| formula | symmetry | case | method | remark | result | experiment |
|---|---|---|---|---|---|---|
| hexagonal Sc3PtGa5 | P-62m, hexagonal | - | MACE-MPA-0 (machine-learned potential) | - | lowest optical phonon at the zone centre (negative if imaginary) 75.86 cm⁻¹ | - |
| monoclinic Au6Sn5 | C2/c, monoclinic | - | GGA-PBEsol | - | volume 22.1 Å³ per atom | - |
| TaNb2Si3Ge3 | C2 | - | SevenNet-l3i5 (machine-learned potential) | - | volume 15.6 Å³ per atom | - |
| cubic TlHgBr3 | Pm-3m, cubic | - | GGA-PBEsol | - | density of states within about 0.2 eV of the Fermi level 0.163 states/eV per atom | - |
| hcp copper | - | (0001) plane strained biaxially by +3% | MACE-MPA-0 (machine-learned potential) | - | volume 12.5 Å³ per atom | unstrained Cu (Fm-3m): volume 11.81 Å³/atom (diffraction) |
| Zn8SSe2Te5 | Pmm2 | - | Stillinger-Weber (force field) | without LO-TO splitting | top optical phonon 413 cm⁻¹ | - |
| SnGe6Se3Te4 | R3m | - | optB88-vdW | doubtful: it includes the strain energy of another functional's geometry | energy of formation -0.19 eV per atom | - |
| orthorhombic CeAuOS | Cmme, orthorhombic | - | HSE06 | - | net moment 0.25 μB per atom | - |